Calculated properties

Ti3Te4 (R-3m) by optB86b-vdW → calculated band gap 0.00 eV
LaPbSbO6 (P312) by hybrid DFT (HSE06) → calculated band gap 3.72 eV
HgHfCl6 (R-3), uniaxial ε_[0001] = +4.5%, ε⊥ = 0 by HISS → calculated band gap 3.88 eV
Zn4SeSPo2 (I-4), +3% uniaxial strain along [110] by GAM → calculated band gap 0.17 eV
Ag8CuNi (Cmmm), -3% equibiaxial strain in (001) by hybrid DFT (HSE06) → calculated band gap 0.00 eV
Cu2CaGeS2Te2 (Fmm2) by DFT (PBEsol) → calculated band gap 0.83 eV
Lu2InSn3O6 (C2/m), ε_biax = -3% in the (010) plane, all other strains zero by HSEsol+SOC → calculated band gap 0.00 eV
SrMg2Y (P4/mmm) by DFT (PBEsol) → calculated band gap 0.00 eV
Ti3Cr2 (R-3m), lattice parameters set to Ti3Mo2 values by hybrid DFT (HSE06) → calculated band gap 0.00 eV
CaO2 (Immm), P = 2.5 GPa by vdW-DF-cx → calculated band gap 1.79 eV
V2Zn5Fe (C222) by v2-sregTM (remark: doubtful) → calculated band gap 0.00 eV
KBTiO4 (I-4) by DFT (r2SCAN) → calculated band gap 4.52 eV
CaScZn4 (Pmmm), -1% equibiaxial strain in (001) by r2SCAN+D3(BJ) → calculated band gap 0.00 eV
CsNbBr6 (R-3m), lattice parameters set to CsNbCl6 values by DD-r2SCANH → calculated band gap 2.43 eV
Zn2Al7 (P-31m) by MS-B86bl → calculated band gap 0.00 eV
Ba4Pb2BiAsSb2 (Pm) by AM05 (remark: doubtful: the gap is so narrow that the bands may be crossed or inverted) → calculated band gap 0.11 eV
NaAlS2 (I-42d), lattice parameters set to AgAlS2 values by DD-PBE0 → calculated band gap 5.80 eV
Cd3Hg2Se5 (R3m), lattice parameters set to Cd3Hg2S5 values by DFT (LDA) → calculated band gap 0.00 eV
FeB2 (Pmmn) by HSEsol → calculated band gap 0.00 eV
LaGaTeSe (Pmc21) by DFT (LDA) (remark: doubtful: the gap is so narrow that the bands may be crossed or inverted) → calculated band gap 0.06 eV
BaMgAuGa2 (Imm2) by DFT (LDA) → calculated band gap 0.00 eV
TiNbMoAl (P4mm) by PBEsol+DMFT → calculated band gap 0.00 eV
Rb2PbSb2 (Ibam), lattice parameters set to Cs2PbSb2 values by HISS → calculated band gap 1.06 eV
ST12 Ge by hybrid DFT (HSE06) → calculated band gap 0.94 eV
Mg2Ge (Pnma) by TASK → calculated band gap 0.00 eV [measured: Mg2Ge (Fm-3m): band gap 0.55 eV (polycrystal, thermal gap, extrapolated to 0 K)]
In4Al4NAs7 (R3m), P = 1 GPa by HISS → calculated band gap 0.36 eV
NaAcSbH (P-6m2) by hybrid DFT (HSE06) → calculated band gap 1.22 eV
YCo2Zn (R3m) by vdW-DF2 → calculated band gap 0.00 eV
CdZn3S4 (Amm2), -1.6% biaxial strain in the (001) plane by DFT (r2SCAN) → calculated band gap 2.18 eV [measured: Cd0.25Zn0.75S (alloy, P63mc): band gap 3.2 eV (film, optical absorption)]
PbRhCl6 (R-3m) by hybrid DFT (HSE06) → calculated band gap 0.00 eV
Sc3GaO (P63/mmc) by HISS → calculated band gap 0.00 eV
AgTlTe (Pnma), -0.8% biaxial strain in the (001) plane by DFT (r2SCAN) → calculated band gap 0.90 eV